Simulation summary

Formula  Space group  Case  Functional  Remark  Result  expt.
rhombohedral BaAg2Pb  R-3m  -2% uniaxial strain along [0001]  DFT-PBEsol  doubtful  strain energy 1.367 meV per atom  -
PtNi3Ge4  Pm  +1% biaxial strain in the (100) plane  DFT-PBEsol  -  DOS within ~0.2 eV of E_F 0.377 states/eV per atom  -
tetragonal TaSi2C3  I-4m2  -  PET-OMat-S (machine-learned potential)  -  formation energy from the elements 0.03 eV per atom  -
orthorhombic Ag3Cu2NiSn2  Pmm2  -0.75% biaxial strain in the (001) plane  DFT-r2SCAN  -  lattice parameter along the a axis 4.468 Å; lattice parameter b 5.665 Å; c-axis length 5.114 Å; density ρ 9.580 g/cm³; average nearest-neighbor distance 2.706 Å; minimum distance from Cu to its nearest neighbors 2.648 Å  -
Mo4STe7  Pm  +1.2% shear strain between [100] and [001]  DFT (LDA)  -  strain energy 0.211 meV per atom; shear stress τ 0.238 GPa  -
monoclinic Pt3Cu5  P2/m  -  SevenNet-0 (machine-learned potential)  -  formation energy from the elements -0.16 eV per atom  -
WMoS2Se2  P3m1  -3.6% biaxial strain in the (0001) plane, other dimensions held  HSE06@PBE  -  calculated direct band gap 1.361 eV  WMoS2Se2 (alloy, P63/mmc): optical gap 1.74 eV (nanostructure, UV-Vis absorbance)
monoclinic HfSnCl8  P2  -4.5% uniaxial strain along [100], other dimensions held  PET-MAD-S 1.6+D3(BJ) (machine-learned potential)  -  strain energy 8.141 meV per atom; tension-positive uniaxial stress -2.283 GPa  -